Computed values

When an ultrathin sheet of SnO [Pmn21, #31] (1 layer) is calculated with r²SCAN+rVV10, the E_vac − E_CBM is 2.83 eV. When SnO (P4/nmm) is measured, the electron affinity is 3.8 eV (printed film about 4 nm thick, UPS).
We ran rSCAN on a sheet of InGaSSe [R3m] (1 layer) and found that its electron effective mass is 0.19 m0.
We ran DFT (LDA) on the (11-20) Pb2SnCd2S5 surface [R3m, #160] (6.0 Å film) (remark: doubtful: it includes the strain energy of another functional's geometry) and found that its surface energy per unit area is 0.62 J m-2.
When an ultrathin sheet of WReS4 [Cm, #8] (2 layers) is calculated with PBE+D3(BJ), the cleaving energy is 0.59 J m-2.
We ran HSE03 on the (10-10) ordered Al0.5Ga0.5N surface [R-3m, #166] (5.1 Å film) and found that its E_vac − E_CBM is 3.90 eV.
We ran rev-vdW-DF2 on neutral Mo on the Te site (MoTe) (next to 3 W) in ordered W0.5Mo0.5Te2 [P-6m2, #187] (24-atom cell) and found that its calculated HOMO-LUMO gap is 0.000 eV.
We ran HSE06@PBE on the (100) surface of GeSe2 [Fdd2] (9.8 Å film) and found that its calculated electronic band gap is 1.88 eV. In the lab, bulk GeSe2 (P21/c) shows a band gap of 2.74 eV (at an unstated temperature).
When the (11-20) surface of LiMgH3 [R3c] (5.0 Å film) is calculated with PBE+D3 (remark: doubtful: it includes the strain energy of another functional's geometry), the surface energy per unit area is 0.85 J m-2.
We ran DFT-PBE on FeCoPt [Imm2, #44] and found that its density of states N(E) averaged over approximately EF ± 0.2 eV is 1.068 states/eV per atom, its Fermi-surface average of vF is 2.844 10⁵ m/s, its spin polarisation of the electronic states near the Fermi level is -67.50 % and its max. atomic spin moment ms is 2.772 Bohr magnetons.
When a neutral vacant In site (VIn) in InNbO4 [P2/c, #13] (24-atom cell) is calculated with DFT-r2SCAN, the net spin magnetisation per cell is 3 Bohr magnetons.
We ran DFT-PBEsol on neutral interstitial H (H_i) in NaOH [Pbcm, #57] (24-atom cell, from the pure elements) and found that its E_f is 2.30 eV.
When an ultrathin sheet of LiAgReI6 [R3, #146] (1 layer) is calculated with DFT (LDA), the E_vac − E_CBM is 5.57 eV.
When Hf6ZrTiC2N6 [Pm, #6] is calculated with DFT-PBE, the ΔEf is -1.52 eV per atom.
We ran DFT (LDA) on the (100) Li4Mg surface [C2/m, #12] (13.7 Å film) and found that its work function Φ is 2.93 eV.
When a slab cut parallel to the (10-10) plane of NbMo2 (about 12 Å thick ({211} on the underlying cubic axes), with Ta for the outermost Mo) is calculated with DFT-PBEsol, the work function Φ is 3.88 eV.
When an ultrathin sheet of AlB3N4 is calculated with DFT-PBEsol, the mean distance to the closest neighbouring atom is 1.497 Å, the distance between the outermost atomic planes is 0.000 Å, the length of lattice vector a is 5.346 Å, the average distance between B and its 3 nearest neighbours is 1.491 Å and the average distance between Al and its 3 nearest neighbours is 1.710 Å.
When neutral Zr on the Cd site (ZrCd) (site 2 of 2) in Cd2HfZrO6 [R3, #146] (30-atom cell, from the pure elements) is calculated with RPBE (remark: doubtful: it includes the strain energy of another functional's geometry), the E_f is -3.10 eV.
When the (10-10) ordered Sc0.5In0.5N surface [R-3m, #166] (5.6 Å film) is calculated with DFT-PBEsol, the mean distance to the closest neighbouring atom is 2.078 Å, the separation of the film's two opposite outermost atomic planes is 4.428 Å and the minimum atomic pair distance r_min is 1.990 Å.
We ran RPBE on the (11-20) surface of CdHgSTe [P3m1] (4.4 Å film) and found that its E_vac − E_CBM is 3.13 eV.
When a neutral Ir vacancy in IrO2 [P42/mnm] (24-atom cell, O-rich) is calculated with r²SCAN+rVV10 (remark: doubtful: it includes the strain energy of another functional's geometry), the E_f is 1.09 eV.
When Os [P63/mmc, #194] is calculated with DFT-PBEsol, the length of lattice vector a is 2.730 Å, the unit-cell parameter c is 4.310 Å, the calculated density is 22.72 g/cc, the mean distance to the closest neighbouring atom is 2.670 Å and the average distance between Os and its 12 nearest neighbours is 2.700 Å. Measurements on Os (P63/mmc) find a = 2.74 Å (hexagonal) and a density of 22.6 g/cm³ (hcp, 293 K).
We ran DFT-PBEsol on a Cl substitutional on O (ClO) in calcite CaCO3 [R-3c, #167] (1 in 24) and found that its net spin magnetisation per cell is 1 Bohr magnetons and its max. atomic spin moment ms is 0.195 Bohr magnetons.
We ran DFT-PBE on the (11-20) NaMoO2 surface [R-3m, #166] (8.5 Å film) and found that its density of states N(E) averaged over approximately EF ± 0.2 eV is 0.354 states/eV per atom.
We ran DFT (LDA) on TiIrSi2 [Pmc21, #26] and found that its density of states N(E) averaged over approximately EF ± 0.4 eV is 0.562 states/eV per atom.
We ran DFT-HSE06 on a sheet of GeSb2S2Te2 [R3m] (1 layer) (remark: doubtful) and found that its E_vac − E_CBM is 5.91 eV.
We ran DFT-PBE on a slab cut parallel to the (010) plane of PtGe2 (about 12 Å thick, with Pb for the outermost Ge) and found that its density of states N(E) averaged over approximately EF ± 0.2 eV is 0.537 states/eV per atom.
We ran DFT-r2SCAN on the (110) body-centered tetragonal ZnO surface (13.7 Å film) and found that its E_vac − E_CBM is 4.63 eV. In experiments on ZnO (phase not stated), the electron affinity is 4.1 eV (from conduction band level relative to vacuum).
We ran PBE+D3(BJ) on a neutral vacant Bi site (VBi) in BiSbTe3 [R3m, #160] (35-atom cell) and found that its mean outward relaxation of the nearest neighbours around the defect is -0.051 Å and its largest displacement of a host atom is 0.154 Å.
We ran rigid-ion Morse (force field) on the (010) ordered Mg0.5Zn0.5O surface [C2/m, #12] (7.5 Å film) and found that its surface energy per unit area is 1.98 J m-2.
We ran vdW-DF on Be6ZnCdO8 [Imm2, #44] and found that its directionally averaged hole effective mass (harmonic mean) is 1.398 m0.
When an ultrathin sheet of Mo3SeS5 is calculated with Stillinger-Weber (force field) (remark: doubtful: the cell and its end members may not have kept one structure), the mixing energy relative to isostructural MoSe2 and MoS2 sheets is 5.736 meV per atom.
We ran DFT-PBEsol on Al2CO [R3m] and found that its length of lattice vector a is 3.232 Å, its unit-cell parameter c is 15.12 Å, its calculated density is 2.987 g/cc, its mean distance to the closest neighbouring atom is 1.916 Å and its minimum atomic pair distance r_min is 1.878 Å. Measurements on Al2CO (wurtzite type, P63mc) find a density of 3.09 g/cm³ (X-ray density, x-ray diffraction).